First-principles data

trigonal Hf2TiNbN4 in P3m1, trigonal; r2SCAN+rVV10; volume: 10.8 Å³ per atom
Si in P21/m, at 2 GPa; DFT (PBEsol); volume: 20.1 Å³ per atom [experiment: Si (Fd-3m) at ambient pressure: volume = 20.02 Å³/atom (diffraction)]